Simulation summary

With r2SCAN meta-GGA, we obtain for monteponite (CdO) (at p = 4 GPa) a unit-cell edge length a of 4.685 Å, a ρ_calc of 8.295 g/cc, an avg. NN distance rNN of 2.342 Å, a minimum first-shell distance around Cd of 2.342 Å, a distance from cadmium to the furthest atom in its first coordination sphere of 2.342 Å and a (V − V0)/V0 of -2.488 %. In experiments on CdO (Fm-3m) at ambient pressure, a = 4.7 Å and the density is 8.11 g/cm³ (specific gravity).

With r2SCAN meta-GGA, we obtain for ZrGeSi (P2, #3) (at p = 8 GPa) an electronic DOS in a window of about ±0.4 eV centered on the Fermi energy of 0.309 states/eV per atom.

With PET-MAD-S 1.6 (machine-learned potential), we obtain for GeGaSbS4 (I-4m2) an E_form of -0.25 eV/atom.

With DFT-LDA, we obtain for Cd4Hg2SSe5 (P3m1, #156) a cell volume per atom of 26.8 Å3/atom.

With HSE06 hybrid DFT, we obtain for an atomically thin sheet of GeBi2Te4 (ε = +2% along the shortest lattice translation, zero transverse strain) a calculated min. direct gap of 1.417 eV.

Calculations on diamond cubic Si (Fd-3m) with GFN1-xTB (tight binding) yield a cell volume per atom of 22.0 Å3/atom. In experiments on it, the volume is 20.02 Å³/atom (diffraction).

With HSE06@PBE, we obtain for ZnSnO3 (R32) (at 5 GPa) a calculated min. direct gap of 3.225 eV. As measured, ZnSnO3 (R-3) at ambient pressure has an optical gap of 3.7 eV (at an unstated temperature, by optical absorption).

Calculations on AlBNSb (Pmm2, #25) with PBE+D3(BJ) yield a unit-cell edge length a of 2.839 Å, a b of 5.444 Å, a c of 8.077 Å, a ρ_calc of 4.617 g/cc, an avg. NN distance rNN of 1.768 Å and a minimum first-shell distance around B of 1.337 Å.